Computed values

1. ordered Cs₀.₈Rb₀.₂Au in I4/m: DFT-PBE calculated electronic band gap 2.24 eV
2. lutetium oxybromide (LuOBr) in R3̄m: hybrid DFT (HSE06) calculated electronic band gap 5.07 eV
3. Mg2ZnN2 in C2/c: hybrid DFT (HSE06) calculated electronic band gap 2.15 eV
4. AlAsO3 in Pnma: r2SCAN+D4 calculated electronic band gap 4.08 eV
5. LiFeS₂ in P1: DFT (r2SCAN) calculated electronic band gap 1.24 eV
6. Cu2PdCl4 in C2: HSEsol calculated electronic band gap 1.18 eV
7. CaFeO(BO₃) in Ama2: DFT (r2SCAN) calculated electronic band gap 1.52 eV
8. α-bismuth triborate: an optimally tuned hybrid with spin-orbit coupling calculated electronic band gap 6.44 eV [experiment: band gap 4.55 eV (single crystal)]
9. Zr₂Fe in I4/mcm: DFT (r2SCAN) calculated electronic band gap 0.00 eV [experiment: band gap 0 eV (a metal, no gap)]
10. La₂(CN₂)₃ in R3̄c: r2SCAN+rVV10 calculated electronic band gap 3.98 eV
11. TlAg₅Se₃ in P4/nbm: hybrid DFT (HSE06) calculated electronic band gap 0.25 eV
12. Th(SO₄)₂ in I4̄m2: r2SCAN+rVV10 calculated electronic band gap 5.47 eV
13. BaY₂Se₄ in C2/m: HSEsol calculated electronic band gap 2.36 eV
14. lithium hexafluorosilicate (Li₂SiF₆) in P312: G0W0 with spin-orbit coupling calculated electronic band gap 14.15 eV
15. BiCdSe2I in C2/m: hybrid DFT (HSE06) calculated electronic band gap 2.03 eV
16. ordered In₀.₅Al₁.₅Te₃ in P1: hybrid DFT (HSE06) calculated electronic band gap 1.78 eV
17. Lu₃O₄I in P4/mmm: hybrid DFT (HSE06) calculated electronic band gap 2.58 eV
18. Cs₂SnSiTe₄ in I4̄2m: r2SCAN+rVV10 calculated electronic band gap 0.95 eV
19. Cs₃Au₃P₂ in R3̄m: hybrid DFT (HSE06) calculated electronic band gap 1.85 eV
20. SO3 in Cc: hybrid DFT (HSE06) calculated electronic band gap 7.16 eV
21. Li₅BO₄ in Pbca: r2SCAN+rVV10 calculated electronic band gap 6.43 eV
22. γ-lithium metaborate: r2SCANh calculated electronic band gap 9.06 eV [experiment: LiBO2 (P21/c): optical gap 7.56 eV (vacuum-UV transmission cutoff)]
23. BaLa₂O₄ in Fd3̄m: hybrid DFT (HSE06) calculated electronic band gap 4.86 eV
24. lithium aluminum sulfate (LiAl(SO₄)₂) in P4̄: PBE0 calculated electronic band gap 8.50 eV
25. Ta₃Fe₃B₂C in P6̄2m: DFT-PBE calculated electronic band gap 0.00 eV
26. Ag₂UCl₆ in P321: r2SCAN+rVV10 calculated electronic band gap 0.77 eV
27. AgNO2 in Imm2: hybrid DFT (HSE06) calculated electronic band gap 3.72 eV
28. LaTiTaO₆ in C2: DFT (r2SCAN) calculated electronic band gap 4.06 eV
29. rhombohedral tin telluride: r2SCAN+rVV10 calculated electronic band gap 0.24 eV [experiment: SnTe (Fm-3m): band gap 0.18 eV]
30. NaHfON in P2₁/m: DFT (r2SCAN) calculated electronic band gap 3.17 eV
31. potassium hexafluorotantalate (KTaF₆) in P6₃/mmc: hybrid DFT (HSE06) calculated electronic band gap 8.72 eV
32. In₂ZrI₆ in P4/mnc: r2SCAN+rVV10 calculated electronic band gap 1.84 eV